Computed values

At the DFT-r2SCAN level, DyCd3 (Cmcm) shows an enthalpy of formation of -0.33 eV per atom. At the revTPSS level, Sr2LaPt (P4/nmm) shows an enthalpy of formation of -0.48 eV per atom. According to DFT (LDA), KTaO3 (Pm-3m) has an enthalpy of formation of -3.02 eV per atom. In the lab, it shows a formation enthalpy of -1408 kJ/mol (perovskite, powder, calorimetry). At the r2SCAN+U level, Li2MnTeO6 (R3) shows an enthalpy of formation of -1.75 eV per atom. According to DFT-r2SCAN, SrZnGe2 (Cmcm) has an enthalpy of formation of -0.46 eV per atom. According to r2SCANh, Bi8Ge5O20(CO4) (I-4) has an enthalpy of formation of -1.51 eV per atom. According to r2SCAN+rVV10, BaAs3 (C2/m) has an enthalpy of formation of -0.80 eV per atom. At the r2SCAN+rVV10 level, cubic N2O4 (Im-3) shows an enthalpy of formation of -0.23 eV per atom. According to r2SCAN+rVV10, Ti3NiZn2 (P4/mmm) has an enthalpy of formation of -0.27 eV per atom. At the DFT-r2SCAN level, D019 MoIr3 shows an enthalpy of formation of -0.36 eV per atom. At the DFT-r2SCAN level, K2NiF4-type Sr2MnO4 shows an enthalpy of formation of -2.77 eV per atom. According to vdW-DF3-opt2, NdRhCl (R-3m) has an enthalpy of formation of -1.44 eV per atom. At the DFT-r2SCAN level, NbRuP (Pnma) shows an enthalpy of formation of -0.93 eV per atom. At the DFT-r2SCAN level, Zr15GaSi16 (C2) shows an enthalpy of formation of -0.86 eV per atom. At the DFT-r2SCAN level, Ca3Pd6Ga2 (Im-3m) shows an enthalpy of formation of -0.77 eV per atom. According to DFT-r2SCAN, TaFeAs (Pnma) has an enthalpy of formation of -0.26 eV per atom. According to DFT-r2SCAN, V8Ga (C2/m) has an enthalpy of formation of -0.09 eV per atom. According to DFT-r2SCAN, Zr3MoN6 (Cmc2_1) has an enthalpy of formation of -1.38 eV per atom. According to DFT-r2SCAN, Cr5B6 (Cmmm) has an enthalpy of formation of -0.39 eV per atom. At the r2SCAN+rVV10 level, ZnAlGeAs3 (Cm) shows an enthalpy of formation of -0.33 eV per atom. At the DFT-r2SCAN level, cuprite (Cu2O) shows an enthalpy of formation of -0.49 eV per atom. In the lab, it shows a formation enthalpy of -170.7 kJ/mol (298 K). At the DFT-r2SCAN level, Tb4Zn5Ge6 (Cmc2_1) shows an enthalpy of formation of -0.56 eV per atom. At the DFT-r2SCAN level, HfSi (Fm-3m) shows an enthalpy of formation of -0.60 eV per atom. Experimentally, HfSi (Pnma) has a formation enthalpy of -142 kJ/mol, or -0.737 eV/atom (298 K). At the DFT-r2SCAN level, Th5GeS4 (Immm) shows an enthalpy of formation of -1.82 eV per atom. According to DFT-r2SCAN, Ca2Pt2Zn (Immm) has an enthalpy of formation of -0.95 eV per atom. According to DFT-r2SCAN, MgAl10O16 (R3m) has an enthalpy of formation of -3.27 eV per atom. At the r2SCAN+rVV10 level, Ca3Ti2O7 (Cmc2_1) shows an enthalpy of formation of -3.46 eV per atom. Experiment gives Ca3Ti2O7 (Cmc21) a formation enthalpy of -3950.5 kJ/mol, or -3.412 eV/atom (298 K). According to r2SCANh, AgAsSe2 (R-3m) has an enthalpy of formation of -0.07 eV per atom. When AgAsSe2 (phase not stated) is measured, the formation enthalpy is -54.4 kJ/mol (298 K, EMF). At the r2SCAN+rVV10 level, SrPo (Fm-3m) shows an enthalpy of formation of -1.77 eV per atom. At the DFT-r2SCAN level, Ti15TcN8 (Imm2) shows an enthalpy of formation of -1.39 eV per atom. According to DFT-r2SCAN, Mg3SeS2 (P-3m1) has an enthalpy of formation of -1.59 eV per atom. At the r2SCANh level, Zn15PtO16 (Cm) shows an enthalpy of formation of -1.50 eV per atom.